Ti3ReNi2 in P4/mmm by optB88-vdW => volume per atom 14.1 A^3/atom
Pd3Al in I4/mcm, No. 140 by r²SCAN => volume per atom 14.6 A^3/atom
dhcp Pd in P63/mmc, No. 194 by WC => volume per atom 14.7 A^3/atom [experimental value: Pd (Fm-3m): volume = 14.71 Å³/atom (diffraction)]
Cs2NiF5 in P4/mmm, -2.4% uniaxial strain along [001] by r²SCAN+rVV10 => volume per atom 20.1 A^3/atom
SnWO5 in Amm2, No. 38 by MACE-MPA-0 (machine-learned potential) => volume per atom 14.5 A^3/atom
Rb2Ca2SbBi in P4mm, No. 99, +1.5% [100] uniaxial strain by r²SCAN+D4 => volume per atom 42.0 A^3/atom
LaAu2ZnGa in F222 by r²SCAN => volume per atom 21.0 A^3/atom
Ba2Ir2CoRhB4 in C222, No. 21 by vdW-DF-cx => volume per atom 16.6 A^3/atom
ScHfN2 in P63/mmc, No. 194 by MACE-MPA-0 (machine-learned potential) => volume per atom 11.7 A^3/atom
Al5N2As3 in R3m, at 3 GPa by HSE06 => volume per atom 16.9 A^3/atom
CuGaSn2O6 in R3, No. 146 by rVV10+U => volume per atom 11.9 A^3/atom
PtPd in Pmmn, No. 59 by r²SCAN => volume per atom 15.1 A^3/atom
HfSi2 in P6222, No. 180 by PET-MAD-S 1.6 (machine-learned potential) => volume per atom 16.1 A^3/atom [experimental value: HfSi2 (Cmcm): volume = 16.23 Å³/atom (diffraction)]
Ti6Mn4CoPd in I4/mmm, No. 139 by PET-OMat-S (machine-learned potential) => volume per atom 13.6 A^3/atom
MoAs in P-6m2, No. 187, -3% [0001] uniaxial strain by PBEsol => volume per atom 15.7 A^3/atom
BaSr3S4 in P4/mmm by r²SCAN => volume per atom 29.1 A^3/atom
KN3 in P4/mmm, No. 123 by r²SCAN => volume per atom 17.1 A^3/atom [experimental value: KN3 (I4/mcm): volume = 16.62 Å³/atom (diffraction)]
L12 VPd3 by r²SCAN+rVV10 => volume per atom 14.4 A^3/atom [experimental value: VPd3 (I4/mmm): volume = 14.34 Å³/atom (diffraction)]
V5Al in Cmmm, No. 65 by PBEsol => volume per atom 13.3 A^3/atom
CaGeTe2 in R-3m, No. 166 by LDA => volume per atom 27.8 A^3/atom
Sn3Si6C in Imm2, No. 44, biaxially strained by +3% in the (001) plane by rev-vdW-DF2 => volume per atom 23.1 A^3/atom
MgPtPd2 in P4/mmm by PBEsol => volume per atom 14.9 A^3/atom
ordered Si0.5Sn0.5 in R-3m, No. 166, -1% [0001] uniaxial strain by LAK => volume per atom 28.1 A^3/atom
In2GeI4 in C2/m, No. 12 by MACE-MPA-0 (machine-learned potential) => volume per atom 40.8 A^3/atom
SrNiSiN in P4/nmm, No. 129 by PBEsol => volume per atom 15.2 A^3/atom
AgZn2BO4 in I-42m, No. 121 by PET-OMat-S (machine-learned potential) => volume per atom 10.8 A^3/atom
ordered Mo0.5W0.5Pt4 in P4/m, No. 83 by HSE03 => volume per atom 15.1 A^3/atom
RaCd2Sb2 in P-3m1, at 2 GPa by r²SCAN => volume per atom 32.6 A^3/atom
Ba2STe in R3m by PET-OMat-S (machine-learned potential) => volume per atom 38.8 A^3/atom
Si2S3O in C2, +2% biaxial strain in the (010) plane by PBEsol => volume per atom 20.8 A^3/atom
Mg2Sn2Se3Te in Cm by PBEsol => volume per atom 24.8 A^3/atom
ordered Mg0.2Zn0.8Se in I-4m2, No. 119, biaxially strained by -3% in the (001) plane by r²SCAN => volume per atom 22.8 A^3/atom